According to r²SCAN, Y$_2$Fe$_2$Co$_{15}$ (R-3m, #166) has a heat of formation of -0.1 eV atom⁻¹.
At the r²SCAN level, ordered ZnTe$_{0.5}$S$_{0.5}$ (I-42d, #122) shows an average volume per atom of 24 A^3/atom.
According to r²SCANh, HgCd$_8$Be$_7$O$_{16}$ (I-4, #82) has a net magnetization of 0.0 μB/atom.
According to r²SCAN+rVV10, Ba$_2$Nb$_2$TeO$_{10}$ (Pbca, #61) has an average volume per atom of 15 A^3/atom. Measurements on it find a volume of 14.90 Å³/atom (diffraction).
According to r²SCANh, hexagonal Mg$_3$BN$_3$ has a calculated minimum direct band gap of 2.51 eV, a density ρ of 2.42 g/cm³ and a decomposition energy ΔE$_d$ (compound minus competing phases) of 19 meV/atom. Measurements on it find a density of 2.39 g/cm³ (hexagonal, Mg3BN3(I), low-pressure phase).
According to r²SCAN+rVV10, Bi$_6$Cr$_2$O$_{15}$ (Ccc2, #37) has a shear modulus of 19 GPa and a Young modulus of 50 GPa.
At the r²SCAN level, Sc6As5Se (C2/m) shows a heat of formation of -1.7 eV atom⁻¹.
According to r²SCAN+D4, NdBiO$_2$Br$_2$ (P4mm, #99) has a shear modulus of 27 GPa and a Young modulus of 67 GPa.
At the r²SCAN level, MgTi5N6 (C2/m) shows a heat of formation of -1.8 eV atom⁻¹.
According to r²SCAN, a (10-10) slab of Zr$_2$AlN (P6$_3$/mmc, #194) (remark: on (10−10), next to Zr) has a r²SCAN barrier height ΔE‡ for dissociating adsorbed H$_2$ of 0.10 eV and a r2SCAN transition-state energy for H$_2$ dissociation of -0.18 eV.
At the r²SCAN level, rock-salt HfB (Fm-3m) (no spin) shows a heat of formation of -0.5 eV atom⁻¹. Experiment gives HfB (phase not stated) a formation enthalpy of -47 kcal/mol (298 K).
According to r²SCAN, cubic antiperovskite Mn$_3$CuN has an average volume per atom of 12 A^3/atom.
According to r²SCAN, with a core hole, Y5Co2B6 (R-3m) (element: Y) has a mean E$_B$(Y 3d5/2) with the core hole included of 155.45 eV and a site-to-site spread in Y 3d5/2 binding energy (max − min) of 0.32 eV.
At the r²SCAN level, a (100) slab of SrNi$_{10}$P$_6$ (Pnma, #62) (slab: large) shows a H adsorption energy (r2SCAN) of -0.308 eV.
At the MS2 level, LaPd$_2$Al$_{10}$ (Fmmm, #69) shows a net magnetization of 0.0 μB/atom.
At the r²SCAN+rVV10 level, the (001) surface of Hg3BeS4 (I-42m) (remark: about 0.3 eV more on a face of like energy) shows an EA (semi-local DFT) of 4.76 eV and a depth of the valence band maximum below the vacuum level in semilocal DFT of 5.61 eV.